Formula  Symmetry  Case  measured  Functional  Remark  Result
BiO5V  C2/c, No. 15  +1.5% biaxial strain in (001), no Poisson relaxation  -  DFT-LDA  -  total energy per atom referenced to zero strain 2.090 meV/atom; average in-plane normal stress (+ tensile, − compressive) 1.423 GPa
V5Pd  Cmmm  -0.75% uniaxial strain along [001]  -  r2SCAN meta-GGA  -  longest V–neighbour distance in the first coordination sphere 3.090 angstrom; mean transverse strain ε_trans 0.243 %
Ca2O5RbTa  Immm, No. 71  -  -  SevenNet-l3i5 (machine-learned potential)  -  compression modulus 110 GPa
Si  P-62m  -  Si (Fd-3m): band gap 1.14 eV (undoped)  r2SCAN meta-GGA  -  calculated energy band gap 0.00 eV
Zr2TiSe3H3I3  Cm  -  -  DFT-LDA  -  electron band mass 0.91 m₀
O2Pd  P-3m1, No. 164  -  -  PET-MAD-S 1.6+D3(BJ) (machine-learned potential)  without LO-TO splitting  maximum zone-center phonon frequency (no LO-TO splitting) 558 cm⁻¹
full-Heusler AuBiSr2  -  at the lattice parameters of Sr2AuSb  -  DFT-LDA  -  calculated minimum direct energy gap 0.347 eV
Rh2Ta  Cmmm, No. 65  +1.6% biaxial strain in (001), no Poisson relaxation  -  PET-OMAD-S (machine-learned potential)  -  wavenumber of the lowest-lying optical phonon at the Brillouin zone centre (negative if imaginary) 80.13 cm⁻¹
CoNiS2  P-4m2, No. 115  uniaxial strain ∥ [100]: +0.5%  -  PBEsol+DMFT  -  largest persistent d-electron local moment in the paramagnet 0.508 Bohr magnetons; max. instantaneous d moment 1.615 Bohr magnetons; mass enhancement factor 1.526
AlGaPBi  Cc  -  -  HSE06 hybrid DFT  -  calculated energy band gap 1.15 eV
CuAl2PS2  I-4m2  -  -  B1WC  -  calculated minimum direct energy gap 2.268 eV
moissanite-6H (CSi)  -  ε_biax = +0.5% in the (10-10) plane  unstrained CSi (6-layer polytype, P63mc): volume 10.36 Å³/atom (diffraction)  GFN1-xTB (tight binding)  -  V/N 11.4 Å3/atom
AsAuLa  P6_3/mmc, No. 194  at the lattice parameters of LaPdAs  -  HSE06 hybrid DFT  without LO-TO splitting  maximum zone-center phonon frequency (no LO-TO splitting) 204 cm⁻¹
Zn3V2O8  P-1  at 10 GPa  -  Hartree-Fock  -  V/N 11.5 Å3/atom
CdMg2O4Zn  I-42m, No. 121  -  -  DFT (PBEsol)  -  wavenumber of the lowest-lying optical phonon at the Brillouin zone centre (negative if imaginary) 123.9 cm⁻¹; average high-frequency dielectric constant 4.196; isotropic average of the lattice thermal conductivity tensor at 300 K 19.75 W/(m K); κ_L perpendicular to c at 300 K 22.33 W/(m K); c-axis lattice thermal conductivity at 300 K 14.58 W/(m K); lattice thermal conductivity (κ_xx + κ_yy + κ_zz)/3 at 300 K with one isotope per element 20.77 W/(m K)
In3Os  P4_2/mnm, No. 136  -  -  r2SCAN meta-GGA  -  D_calc 9.761 g/cc; mean NN distance 2.674 angstrom; a 7.033 angstrom; lattice parameter c 7.356 angstrom; ⟨d_NN⟩ (Os site, 9-fold coordination) 2.779 angstrom
MgSe3Zn2  P6_3mc, No. 186  -  -  OFR2  -  V/N 23.4 Å3/atom
NdCoSi3  I4mm  -  -  HSE06 hybrid DFT  -  DOS near E_F (about ±0.2 eV) 0.644 states/eV per atom; spin polarisation in the vicinity of the Fermi level 64.96 %; maximum site-projected spin moment 3.226 Bohr magnetons
La6Te4SO  C2/m  -  -  DFT (PBEsol)  -  DOS near E_F (about ±0.4 eV) 0.589 states/eV per atom
NNbSiW  Pmm2, No. 25  -  -  AM05  -  calculated energy band gap 0.00 eV
RbMgCl3  Pm-3m  -  RbMgCl3 (P63/mmc): volume 25.54 Å³/atom (diffraction)  PET-OMAD-S (machine-learned potential)  -  V/N 24.6 Å3/atom
AgBaCuGeSn  Imm2, No. 44  -  -  PET-OMAD-S (machine-learned potential)  -  formation enthalpy -0.34 eV atom⁻¹
S3TeW2  P3m1, No. 156  uniaxial strain ∥ [11-20]: +2%  -  PET-OMat-S+D3(BJ) (machine-learned potential)  -  total energy per atom referenced to zero strain 4.421 meV/atom; σ (uniaxial, tension positive) 3.611 GPa
RhSi2Ti2  P4/mbm, No. 127  -  -  DFT (PBEsol)  -  DOS near E_F (about ±0.2 eV) 0.560 states/eV per atom; shear modulus (VRH average) 119.0 GPa; E_Hill 293.5 GPa; elastic tensor component C11 351.9 GPa; elastic tensor component C12 132.2 GPa; elastic tensor component C13 109.7 GPa
LuO4Sb  P2/c, No. 13  -  -  HSE06 hybrid DFT  -  calculated energy band gap 4.17 eV
B20 NiSi  P2_13, No. 198  ε_biax = -1% in the (001) plane  -  HSE06 hybrid DFT  -  wavenumber of the lowest-lying optical phonon at the Brillouin zone centre (negative if imaginary) 74.72 cm⁻¹
CoCuNiTa  Pmmm, No. 47  -  -  r2SCAN meta-GGA  -  D_calc 12.22 g/cc; mean NN distance 2.516 angstrom; a 3.408 angstrom; lattice constant b 3.702 angstrom; lattice parameter c 3.899 angstrom; ⟨d_NN⟩ (Co site, 12-fold coordination) 2.598 angstrom
CuAuGa2S4  I-4  -  -  DFT (PBEsol)  -  Debye temperature from elastic constants 268.9 K
MgMn4Zr  F-43m, No. 216  -  -  r2SCAN+rVV10  -  V/N 13.3 Å3/atom
GaNbPd2  F222, No. 22  -  -  DFT (PBEsol)  -  V/N 15.1 Å3/atom
GaNbO6Pb2  P4/mmm, No. 123  -  -  MACE-MPA-0 (machine-learned potential)  -  wavenumber of the lowest-lying optical phonon at the Brillouin zone centre (negative if imaginary) -131.1 cm⁻¹
Be3CdTe4  R3m, No. 160  -  -  DFT (PBEsol)  -  wavenumber of the lowest-lying optical phonon at the Brillouin zone centre (negative if imaginary) 32.23 cm⁻¹; average high-frequency dielectric constant 7.963; n_∞ (orientational average) 2.822; extraordinary minus ordinary refractive index 0.085